Simulation summary

r2SCAN+rVV10 predicts that trigonal W2NbTa3C3 in P3m1 has a density of states within about 0.2 eV of the Fermi level of 0.316 states/eV per atom. MS2 predicts that monoclinic BiAgBaSeS2 in Pm (remark: doubtful: it includes the strain energy of another functional's geometry) has a formation energy of -0.9 eV/atom. DFT (PBEsol) gives orthorhombic yttrium orthoniobate in Cmcm a static dielectric constant of 11. DFT (PBEsol) gives tetragonal Sn2PtBaSi in I4mm (remark: without LO-TO splitting) a highest zone-center phonon of 328 cm-1. r2SCAN+SOC gives tetragonal SnMgAu2Sr in I-4m2 a formation energy of -0.7 eV/atom. SevenNet-0 (machine-learned potential) gives rhombohedral Zn2CdBeS4 in R3m a volume of 20 Å³/atom. PET-OMat-S (machine-learned potential) predicts that rhombohedral caesium hexachloroantimonate in R-3 (-2.4% biaxial strain in the (0001) plane) has a volume of 33 Å³/atom. HSE06 hybrid DFT predicts that Zn2Zr3O8 in C2/m has an electron effective mass of 0.68 m_e. HSE06+D3(BJ) predicts that ZrSn2Se6 in C2/m has a calculated band gap of 0.7 eV. DFT-LDA predicts that monoclinic Cu2Pd in C2/m (at 8 GPa) has a density of states within about 0.2 eV of the Fermi level of 0.321 states/eV per atom. DFT-LDA gives ZrTa2C2 in Immm a density of states within about 0.2 eV of the Fermi level of 0.317 states/eV per atom. CAM-B3LYP gives Al4GaN5 in R-3m a calculated smallest direct gap of 8.858 eV. BEEF-vdW gives monoclinic BiIn2LaTe4 in P2/m (+3.6% biaxial strain in the (001) plane) an energy relative to the unstrained cell of 11.93 meV/atom and a mean in-plane stress, positive in tension of 1.374 GPa. r2SCAN meta-GGA gives rhombohedral AgLi4Cl5 in R3m (-2% uniaxial strain along [1-100]) a volume of 21 Å³/atom. r2SCAN meta-GGA predicts that trigonal Al2InNP2 in P3m1 (at 16 GPa) has a lowest optical phonon at the zone centre (negative if imaginary) of 53.12 cm⁻¹, a mean lattice thermal conductivity at 300 K of 32.19 W/(m K), a lattice thermal conductivity across the c axis at 300 K of 38.07 W/(m K), a lattice thermal conductivity along the c axis at 300 K of 20.41 W/(m K) and a mean lattice thermal conductivity at 300 K with a single isotope of each element of 32.24 W/(m K). HSE06 hybrid DFT predicts that rhombohedral Pt3PdCa2 in R-3m has a density of states within about 0.4 eV of the Fermi level of 0.456 states/eV per atom. MACE-MPA-0 (machine-learned potential) gives monoclinic aluminum orthoarsenate in P21 a volume of 18 Å³/atom. When AlAsO4 (P3121) is measured, the volume is 13.68 Å³/atom (diffraction). r2SCAN meta-GGA predicts that cubic AgZr3 in Pm-3n has a volume of 21 Å³/atom. In experiments on AgZr3 (P4/mmm), the volume is 20.78 Å³/atom (diffraction). r2SCAN meta-GGA predicts that orthorhombic PdMo2Si3 in Amm2 (on the lattice of Mo2GeSi3) has a mean distance to the nearest neighbour of 2.573 Å and a mean distance from the Pd site to its 10 nearest neighbours of 2.649 Å. HSE06 hybrid DFT predicts that zinc-blende aluminium arsenide in F-43m (+3% uniaxial strain along [110], other dimensions held) has a calculated band gap of 2.0 eV. Measurements on unstrained AlAs (cubic, F-43m) find a band gap of 2.16 eV (indirect). HSE06 hybrid DFT gives tetragonal SnPt5Sb in P4/mmm a calculated band gap of 0.0 eV. DFT (PBEsol) predicts that monoclinic Y2In3SbTe6 in Cm has a formation energy of -0.7 eV/atom. DFT (PBEsol) predicts that tetragonal Ag4Ti5ScIn2 in I4/mmm has a bulk modulus of 112 GPa. r2SCAN meta-GGA gives monoclinic Nb2MgS6 in C2/m a volume of 26 Å³/atom. SCAN+rVV10 predicts that GaGe2Sb in I-42d has a density of states within about 0.2 eV of the Fermi level of 0.028 states/eV per atom. DFT (PBEsol) predicts that tetragonal In2Ca2O5 in I-42m has a lowest optical phonon at the zone centre (negative if imaginary) of 148.5 cm⁻¹, a mean electronic relative permittivity of 4.443, a long-wavelength refractive index (mean over directions) of 2.108 and a birefringence (extraordinary less ordinary index) of 0.061. DFT (PBEsol) predicts that orthorhombic ZrLi2Cs2Se4 in C222 has a volume of 31 Å³/atom. HSE06 hybrid DFT gives monoclinic Ti2In2O7 in C2/m (-3% biaxial strain in the (001) plane) (remark: without LO-TO splitting) a highest zone-center phonon of 931 cm-1. LC-ωPBE gives AlSb in P42/mnm (-1.5% uniaxial strain along [110]) a volume of 29 Å³/atom. Experiment gives unstrained AlSb (F-43m) a volume of 28.86 Å³/atom (diffraction). DFT (PBEsol) gives theta-aluminum(III) oxide (+2% biaxial strain in the (001) plane) a static dielectric constant of 9. In the lab, unstrained Al2O3 (alumina) shows a static permittivity of 9.8 (at 100 MHz). rVV10 gives WMoTe4 in R3m a formation energy of -0.1 eV/atom. rigid-ion Morse (force field) predicts that monoclinic magnesium metastannate in P21/m (-1.6% uniaxial strain along [010]) has a volume of 13 Å³/atom.